Crystal  Symmetry  Case  expt.  Method  Result
Ti2MoSb  P4/mmm  (110) surface, 12.0 Å film  -  PET-OMat-S (machine-learned potential)  surface energy 1.21 J m-2
B8 barium oxide  -  Sc incorporated on the Ba sublattice (Sc_{Ba}), 1 in every 18 substituted  undoped BaO (Fm-3m): band gap 3.8 eV  HSE06  calculated largest Eg near the Fermi energy 3.864 eV; calculated energy of the lowest unoccupied state relative to the highest occupied state 0.000 eV
Al4N2SSi  Fmm2  -  -  PET-OMat-S (machine-learned potential)  cell volume per atom 15.4 A^3/atom
Ba3LaO4  C2/m  (010)-oriented surface, film thickness 5.7 Å  -  vdW-DF-cx  electron work function 0.62 eV
Ag2Cu7  I4/mmm  (110) surface, 3.9 Å film  -  SevenNet-0 (machine-learned potential)  surface energy 1.28 J m-2
CuPdZn2  P4/mmm  In incorporated on the Pd sublattice (In_{Pd}), 1 in every 8 substituted  -  PET-OMAD-S (machine-learned potential)  ΔE_sub 1.82 eV
Al2Cu3  R-3m  (10-11)-oriented surface, film thickness 4.7 Å  -  AM05  DOS near EF (about ±0.2 eV) 0.401 states/eV per atom
GaIn5Mg4  P-1  (100)-oriented surface, film thickness 10.2 Å  -  PET-OMat-S (machine-learned potential)  surface energy 0.46 J m-2
C4NbTaTi2  P4mm  Sc incorporated on the Ti sublattice (Sc_{Ti}) (site 1 of 2), 1 in every 8 substituted  -  r2SCAN  ΔE_sub 0.45 eV
Ag3Cu2  R-3m  -  -  r2SCAN  DOS near EF (about ±0.4 eV) 0.279 states/eV per atom
CaIr2NbTi  I-4m2  -  -  v2-sregTM  DOS near EF (about ±0.4 eV) 0.645 states/eV per atom
PtTe  R-3m  -  a = 3.958, c = 19.819 Å (295 K, powder X-ray diffraction)  r2SCAN+rVV10  a-axis lattice constant 3.965 Å; lattice constant c 20.22 Å